DFT results

Within r²SCAN, the (10-10) surface of Sc4PdNi3 (R-3m) (6.5 Å film) is found to have a density of states within about 0.2 eV of the Fermi level of 0.730 states/eV per atom.

An In-for-W substitution (In_W) in a sheet of WMoSSe3 (1 in 6) was studied in HSE06+SOC (remark: doubtful), where its electron affinity equals 4.97 eV.

Within HSE, orthorhombic Hf3Co6B3SiGe2 (Fmm2, #42) is found to have a volume of 11.8 Å³ per atom.

monoclinic Bi3Sb5P6Se2 (Cm, #8) was studied in PET-OMat-S (machine-learned potential), where its transverse speed of sound in a polycrystal equals 1.651 km/s and its elastic Debye temperature equals 184.8 K.

Within r²SCAN, a (001) slab of orthorhombic Mn3P (manganese phosphide) (Cmcm, #63) (6.9 Å film) (remark: not the ground state) is found to have a mean distance to the nearest neighbour of 2.404 Å, a distance between the film's outermost nuclei of 5.689 Å and a shortest distance between two atoms of 2.305 Å.

Within HSE, triclinic Ni2SeTe2 (P-1, #2) is found to have a computed band gap of 0.00 eV.

Within HSE, Fe substituting for Rh (site 2 of 2) in SrRh2P2 (P3221) (1 in 12) is found to have a computed widest gap near the Fermi level of 0.385 eV and a computed gap between filled and empty levels of 0.000 eV.

Within HISS, the (11-20) surface of Sc3C (R-3m) (9.8 Å film) is found to have a work function of 3.01 eV.

A Se-for-S substitution (Se_S) (next to 3 Hf and 3 Sc) in trigonal Sc3HfC2S2 (P3m1, #156) (1 in 8) was studied in r²SCAN, where its density of states within about 0.4 eV of the Fermi level equals 0.261 states/eV per atom.

A neutral Se-on-S antisite (Se_S) in orthorhombic ordered SnS0.5Se1.5 (Pmn2_1, #31) (24-atom cell, from the pure elements) was studied in r²SCAN (remark: doubtful: it includes the strain energy of another functional's geometry), where its formation energy equals 0.11 eV.

Within rVV10, the (100) surface of Na3BrI2 (Immm) (11.0 Å film) is found to have an ionization potential of 5.71 eV.

SrAu2SnSe4 (I222) was studied in GGA-PBEsol, where its volume equals 27.0 Å³ per atom.

Within PBEsol+D3, the (110) surface of NaO (Cmce) (4.3 Å film) is found to have an electron affinity of 0.62 eV.

WN (Cmcm) was studied in r²SCAN, where its volume equals 10.1 Å³ per atom. In experiments on WN (P-6m2), the volume is 10.23 Å³/atom (diffraction).

Within PET-OMat-S (machine-learned potential), a neutral Te vacancy in La5Ge2Te (Fmmm) (32-atom cell, from the pure elements) is found to have a formation energy of 3.84 eV.

Within GGA-PBEsol, Hf substituting for Zr (14-fold site) in Zr9Mo4O3 (P63/mmc) (1 in 18) is found to have a density of states within about 0.4 eV of the Fermi level of 0.690 states/eV per atom.

YScAsTe (R3m) was studied in SevenNet-0 (machine-learned potential), where its volume equals 25.3 Å³ per atom.

tetragonal intermetallic Y8Ti (I4/mmm, #139) was studied in DFT-LDA (remark: doubtful: it includes the strain energy of another functional's geometry), where its formation energy equals 0.15 eV per atom.

monoclinic intermetallic Ta2NbMoCo12 (C2, #5) was studied in HSE, where its density of states within about 0.4 eV of the Fermi level equals 0.508 states/eV per atom.

Within vdW-DF, the (001) surface of YWN2 (Pnma) (10.4 Å film) is found to have a work function of 4.08 eV.

Within WC, Pb10TeSSe8 (P-1) (remark: doubtful: it includes the strain energy of another functional's geometry) is found to have an energy of mixing from Pb5SSe4 and Pb5TeSe4 in the C2/m structure of 3.817 meV/atom.

The (001) surface of Au3Ag2In2 (P-1) (6.6 Å film) was studied in WC, where its computed band gap equals 0.00 eV.

Within HSE, a Mg-for-Bi substitution (Mg_Bi) in hexagonal Bi2Ge3O9 (P6_3/m, #176) (1 in 4) (remark: doubtful) is found to have a net spin moment of the cell of 1 μB.

hexagonal Sc4GaAlN2 (scandium gallium aluminum nitride) (P-6m2, #187) was studied in GGA-PBEsol, where its lowest optical phonon at the zone centre (negative if imaginary) equals 83.17 cm⁻¹.

triclinic CuHg2BSe2S2 (P1, #1) was studied in PET-MAD-S 1.6+D3(BJ) (machine-learned potential), where its energy of mixing from CuHg2BS4 and CuHg2BSe4 in the I-4 structure equals 2.220 meV/atom.

the tetragonal intermetallic Ta5W (110) surface (P4/mmm, #123) (6.9 Å film) was studied in r²SCAN+SOC, where its surface energy equals 2.77 J/m².

rhombohedral Mo3As2P (R32, #155) was studied in r²SCAN, where its formation energy equals -0.40 eV per atom.

Within HISS, monoclinic V3B4 (vanadium boride) (C2/m, #12) is found to have a computed band gap of 0.00 eV.

TaPt (Pmma) was studied in PET-OMat-S (machine-learned potential), where its bulk modulus equals 234 GPa.

the tetragonal Sc4Ge2O (100) surface (I4/mmm, #139) (6.2 Å film) was studied in r²SCAN+rVV10, where its surface energy equals 1.50 J/m².

hexagonal Y3InN2 (yttrium indium nitride) (P6_3/mmc, #194) was studied in GGA-PBEsol, where its density of states within about 0.4 eV of the Fermi level equals 0.422 states/eV per atom.

The (100) surface of Ni4ZnO5 (C2/m) (4.3 Å film) was studied in GGA-PBEsol (remark: not the ground state), where its mean distance to the nearest neighbour equals 1.814 Å, its distance between the film's outermost nuclei equals 4.787 Å and its shortest distance between two atoms equals 1.716 Å.